Calculated properties

[PBEsol] Al2CS (space group R3m), -3.6% biaxial strain in the (0001) plane: mean atomic volume = 14.6 Å^3/atom
[SevenNet-0 (machine-learned potential)] BiMn3Cu3Sb2 (space group P3m1): mean atomic volume = 19.6 Å^3/atom
[MACE-MPA-0 (machine-learned potential)] GeHfO4 (space group P-421m): mean atomic volume = 11.1 Å^3/atom; vs experiment: GeHfO4 (I41/a): volume = 10.34 Å³/atom (diffraction)
[PBEsol] NbTaC2 (space group R-3m), +0.75% uniaxial strain along [0001]: mean atomic volume = 11.0 Å^3/atom
[PBEsol] SnGeSe2 (space group P4/mmm): mean atomic volume = 23.9 Å^3/atom
[LDA] CdI2-type manganous iodide, at 4 GPa (remark: not the ground state): mean atomic volume = 27.6 Å^3/atom
[PET-OMat-S (machine-learned potential)] ZrVWC2 (space group R3m), +1.2% biaxial strain in the (0001) plane: mean atomic volume = 12.5 Å^3/atom
[PBEsol] TiWSi2 (space group Pm): mean atomic volume = 14.3 Å^3/atom
[vdW-DF-C09] PtSeS (space group P-3m1): mean atomic volume = 18.9 Å^3/atom
[PBE] cubic caesium lead fluoride (space group Pm-3m), -2% biaxial strain in the (001) plane: mean atomic volume = 22.8 Å^3/atom; vs experiment: unstrained CsPbF3 (Pm-3m): volume = 22.12 Å³/atom (diffraction)
[r²SCAN] Ga2Al2SbPAs2 (space group Aem2): mean atomic volume = 23.6 Å^3/atom
[optB88-vdW] Zr2SrBaS6 (space group P-6m2): mean atomic volume = 25.1 Å^3/atom
[PET-OMAD-S (machine-learned potential)] ZnCd2Se3 (space group P3m1), -1.5% biaxial strain in the (11-20) plane: mean atomic volume = 25.8 Å^3/atom
[r²SCAN] SnSi3C2Ge2 (space group Pmm2), +0.8% biaxial strain in the (001) plane: mean atomic volume = 16.6 Å^3/atom
[PBE] WNbTa2O8 (space group C2/m), +2.4% biaxial strain in the (001) plane: mean atomic volume = 12.0 Å^3/atom
[PET-OMAD-S (machine-learned potential)] rock-salt argentous fluoride: mean atomic volume = 14.5 Å^3/atom; vs experiment: volume = 14.89 Å³/atom (diffraction)
[PBE] SnTi2O6 (space group C222): mean atomic volume = 21.4 Å^3/atom
[GFN1-xTB (tight binding)] zinc-blende indium monophosphide, -1% biaxial strain in the (001) plane: mean atomic volume = 26.5 Å^3/atom; vs experiment: unstrained InP (F-43m): volume = 25.41 Å³/atom (diffraction)
[MACE-MPA-0 (machine-learned potential)] In2Cd3SiO8 (space group Cm), +1% biaxial strain in the (100) plane: mean atomic volume = 13.8 Å^3/atom
[PET-OMAD-S (machine-learned potential)] Ga2InN3 (space group Cmc21): mean atomic volume = 12.6 Å^3/atom
[PBEsol] MnZnTe2 (space group P-3m1) (remark: not the ground state): mean atomic volume = 22.6 Å^3/atom
[PBE] NiCoFe2 (space group P4/mmm), +1% biaxial strain in the (001) plane: mean atomic volume = 11.6 Å^3/atom
[PBEsol] PbCsClI2 (space group Pmmm): mean atomic volume = 42.1 Å^3/atom
[SevenNet-l3i5 (machine-learned potential)] Mo3Ta (space group Cmmm): mean atomic volume = 16.4 Å^3/atom
[LAK] Al2YLaO6 (space group R32), -1.5% biaxial strain in the (0001) plane: mean atomic volume = 10.5 Å^3/atom
[SevenNet-0 (machine-learned potential)] IrRu6 (space group P-3m1), +0.8% biaxial strain in the (10-10) plane: mean atomic volume = 14.1 Å^3/atom
[PBE+U] Fe3LiK2F12 (space group C2/m): mean atomic volume = 15.7 Å^3/atom
[PBEsol] CaCu5-type LaCo5 (space group P6/mmm), +2% biaxial strain in the (0001) plane: mean atomic volume = 14.1 Å^3/atom; vs experiment: unstrained LaCo5 (P6/mmm): volume = 14.96 Å³/atom (diffraction)
[r2SCAN+rVV10] GeZr4O10 (space group I4/mmm): mean atomic volume = 10.6 Å^3/atom
[PBE] indium metal (space group Pm-3m): mean atomic volume = 29.5 Å^3/atom; vs experiment: In (I4/mmm): volume = 26.02 Å³/atom (diffraction)
[MS2] thallium lead triiodide (space group Pm-3m), at 6 GPa: mean atomic volume = 39.3 Å^3/atom; vs experiment: TlPbI3 (Cmcm) at ambient pressure: volume = 40.81 Å³/atom (diffraction)
[PBE+D3(BJ)] Ti2Hf3Te10 (space group P-3m1): mean atomic volume = 27.0 Å^3/atom